Calculated properties

GaAl2N3 in P3m1, P3m1 order with 17% unlike pairs
functional: HSE06@PBE
calculated smallest direct gap: 4.290 eV
lab value: GaAl2N3 (alloy, P63mc): band gap 4.87 eV (film, optical transmittance and reflectance)

Mo₄SSe₇ in Pm, monoclinic, biaxially strained by +1.5% in the (001) plane, cell otherwise fixed
functional: rev-vdW-DF2
mean nearest-neighbour distance: 2.518 Å
smallest first-neighbour distance of selenium: 2.545 Å
longest Se bond length in the first coordination shell: 2.561 Å